Simulation summary

GW (G₀W₀@r²SCAN) predicts that BeCdO2 [I-42d] (at 12 GPa) has a theoretical band gap of 3.3 eV.
HSE06 hybrid DFT gives Mg2CdZnSeS3 [Cm] a theoretical band gap of 3.2 eV.
r²SCAN+D3(BJ) gives NaAgF2 [P21/m] a theoretical band gap of 1.3 eV.
BEEF-vdW gives SrCo2Si2 [I4/mmm] (fixed SrCo2Ge2 cell) a theoretical band gap of 0.0 eV.
WC gives Ta5Mn [P4/mmm] a theoretical band gap of 0.0 eV.
PBEsol+SOC gives TaVPt2 [Fmmm] a theoretical band gap of 0.0 eV.
DFT (PBEsol) gives Rb2I2BrCl [Cm] (1:1 superlattice) a theoretical band gap of 2.0 eV.
HSE06 hybrid DFT gives RbCu4P3 [R-3m] a theoretical band gap of 0.0 eV.
HSE06 hybrid DFT predicts that NaTlTe2 [P-4m2] has a theoretical band gap of 0.7 eV.
HSE06 hybrid DFT gives NaYO2 [P63/mmc] a theoretical band gap of 5.5 eV.
LAK gives LuInN2 [I41/amd] a theoretical band gap of 1.8 eV.
r²SCAN+rVV10 gives Pt3MoSe2Te6 [P3m1] a theoretical band gap of 0.0 eV.
GLLB-SC predicts that Pb3SeTe2 [Immm] (+2% biaxial strain in the (001) plane, other dimensions held) has a theoretical band gap of 1.3 eV.
mBJ predicts that BaSr2MgSi2O8 [P-3m1] has a theoretical band gap of 6.8 eV.
DFT (PBEsol) predicts that La3YO [Pm-3m] has a theoretical band gap of 0.0 eV.
r2SCAN meta-GGA gives Nb3WMo6 [Amm2] a theoretical band gap of 0.0 eV.
HSE06 hybrid DFT gives NiWO4 [P2/c] (+1% biaxial strain in the (001) plane) (remark: not the ground state) a theoretical band gap of 3.7 eV. In experiments on unstrained NiWO4 (monoclinic wolframite, P2/c), the band gap is 3.0 eV (powder, 300 K, optical absorption).
DFT (PBEsol) predicts that TaNbMo2P4 [Amm2] has a theoretical band gap of 0.0 eV.
SCAN gives SrNiCuSi [R3m] (fixed SrNiCuGa cell) a theoretical band gap of 0.0 eV.
DSH gives Mg3Zn2O5 [C2/m] (biaxial ε_∥ = +0.75%, (010) plane) a theoretical band gap of 5.9 eV.
HSE06 hybrid DFT gives AlVO4 [F-43m] a theoretical band gap of 5.1 eV.
PBEsol+SOC gives Nb2W3C2N3 [P3m1] a theoretical band gap of 0.0 eV.
HSE06 hybrid DFT gives Hg2MnZnS2Se2 [P1] a theoretical band gap of 1.4 eV.
DFT (PBEsol) predicts that Pt3Ga [Fmmm] has a theoretical band gap of 0.0 eV.